Computed values

[AM05] RbLaS2 in R-3m, Y substituting for La, 1 in 7: calculated widest gap near the Fermi level = 2.574 eV, calculated gap between filled and empty levels = 2.574 eV; vs expt.: RbLaS2 (R-3m): band gap 3.84 eV (doped, band edge in photoluminescence excitation)
[HSE] Al2BP3 in #119, neutral phosphorus self-interstitial (P_i), 30-site supercell: calculated widest gap near the Fermi level = 0.590 eV, calculated gap between filled and empty levels = 0.590 eV, net spin moment of the cell = 0.999 μB, largest spin moment on one atom = 0.243 μB
[HSE] ordered Hf0.5Zr0.5Se2 in #164, bromine-for-selenium substitution (BrSe) (next to 3 Zr), 6.25% Br-doped, under +1.5% (0001) epitaxial strain: calculated widest gap near the Fermi level = 0.823 eV, calculated gap between filled and empty levels = 0.000 eV
[HSE06@PBE] Li2HgI4 in #111, neutral vacancy on the mercury sublattice (VHg), 28-site supercell: calculated widest gap near the Fermi level = 1.699 eV, calculated gap between filled and empty levels = 1.470 eV, net spin moment of the cell = 2 μB, largest spin moment on one atom = 0.244 μB